DFT-PBE gives α-Ti₃C₂Si ((0001) in-plane biaxial strain of +0.8%) a volume of 12.2 Å³ per atom. Experimentally, unstrained Ti3C2Si (P63/mmc) has a volume of 11.96 Å³/atom (diffraction).

LAK gives cubic Sn₃SiC₄ (No. 215) ((001) in-plane biaxial strain of -1.6%) a volume of 14.5 Å³ per atom.

DFT-PBEsol predicts that orthorhombic Hf₂ZrSiO₈ (No. 25) has a formation energy of -3.04 eV per atom.

DFT-PBE predicts that tetragonal Mo₅Ge₃ (No. 140) ((001) in-plane biaxial strain of -0.8%) has a volume of 15.1 Å³ per atom.

MACE-MPA-0 (machine-learned potential) gives monoclinic Pd₂TeSe₃ (No. 4) ((010) in-plane biaxial strain of +0.8%) a volume of 21.8 Å³ per atom.

DFT-PBEsol predicts that cubic lead titanium oxide (Pmmm initial structure) has an energy relative to the I4/m structure of -3.89 meV/atom.

PET-OMat-S (machine-learned potential) predicts that monoclinic Pb₄SnS₂Te₃ (No. 12) has a volume of 31.6 Å³ per atom.

rSCAN gives tetragonal ScHf₂TaO₈ (No. 82) ((001) in-plane biaxial strain of +2%) (remark: doubtful) a hole mass (harmonic mean over directions) of 1.648 m_e.

PBE+U gives Ca4AuMnO6 (Cmcm) a volume of 14.2 Å³ per atom.

PBE+D3 predicts that rhombohedral InGaS₂ (No. 160) has a volume of 24.1 Å³ per atom.

DFT-PBEsol predicts that orthorhombic CoNi₂Si₆ (No. 71) (under an applied pressure of 2.5 GPa) has a density of states within about 0.2 eV of the Fermi level of 0.137 states/eV per atom.

EAM (force field) gives Ti2Mo9Cu (C2/m) a shear modulus (Hill average) of 99.34 GPa, a Young's modulus (Hill average) of 255.3 GPa, a Poisson's ratio (Hill average) of 0.285, a longitudinal speed of sound in a polycrystal of 6.059 km/s, a transverse speed of sound in a polycrystal of 3.322 km/s and an elastic Debye temperature of 440.1 K.

DFT-PBEsol predicts that NbZr2O6 (P-3m1) has a density of states within about 0.2 eV of the Fermi level of 0.647 states/eV per atom.

MS2 predicts that monoclinic Sc₂In₂AlN₅ (No. 8) has a mean electron effective mass of 0.57 electron masses.

PET-OMat-S (machine-learned potential) predicts that trigonal CoAg₂Al₅ (No. 164) (uniaxial strain ∥ [0001]: -0.8%) has a volume of 15.6 Å³ per atom.

DFT-PBEsol gives layered lithium nickelate (No. 166) ((0001) in-plane biaxial strain of +1.2%) a net magnetic moment of 0.25 μB per atom.

HSE06@PBE gives hexagonal GeSiO₄ (No. 186) (under an applied pressure of 10 GPa) a calculated smallest direct gap of 6.610 eV.

HSE06@PBE gives Ge3Si3N8 (Imm2) (+3% biaxial strain in the (001) plane) a calculated smallest direct gap of 3.152 eV.

DFT (r2SCAN) predicts that monoclinic Os₃NiSb₃As₅ (No. 6) (remark: doubtful: the average over energy may be far from the value at the Fermi level itself, and can even change the other way) has a density of states within about 0.4 eV of the Fermi level of 0.256 states/eV per atom.

MACE-MPA-0 (machine-learned potential) gives cubic VMn₂Tl (No. 225) a volume of 15.3 Å³ per atom.

DFT-PBEsol gives orthorhombic RuWO₅ (No. 38) a formation energy of -1.64 eV per atom.

SevenNet-0 (machine-learned potential) gives rhombohedral CuPF₄ (No. 166) a volume of 11.9 Å³ per atom.

MACE-MPA-0+D3(BJ) (machine-learned potential) gives MgCd3Zn2O6 (P3m1) a volume of 14.2 Å³ per atom.

RPBE predicts that an isolated sheet of GeS (germanium(II) sulfide) (isotropic in-plane strain of +1.5%) has an ionization potential of 5.07 eV.

PBE+U predicts that EuPt2Ge2 (P21/c) has a largest spin moment on one atom of 6.710 μB.

PBE+D3(BJ) gives 3R-tantalum(IV) sulfide a volume of 18.7 Å³ per atom. Experimentally, TaS2 (Fmm2) has a volume of 35.06 Å³/atom (diffraction).

HSE06@PBE gives rhombohedral Mg₂HfSiO₆ (No. 146) a calculated band gap of 6.66 eV.

WC gives rutile MoO2 (P42/mnm) (+3.6% uniaxial strain along [001]) (remark: doubtful) a density of states within about 0.2 eV of the Fermi level of 0.290 states/eV per atom and a spin polarisation near the Fermi level of 55.59 %.

DFT-PBE predicts that rhombohedral GaAlO₃ (No. 161) (uniaxial strain ∥ [0001]: -2%) (remark: doubtful) has a mean transverse strain of 0.412 %.

rSCAN gives an isolated sheet of GaS (gallium monosulfide) an ionization potential of 6.49 eV.

DFT-PBEsol predicts that orthorhombic CoIrPAs (No. 25) has a volume of 14.0 Å³ per atom.

PBE+D3(BJ) predicts that trigonal Ga₄TeSeS₂ (No. 156) has a formation energy of -0.54 eV per atom.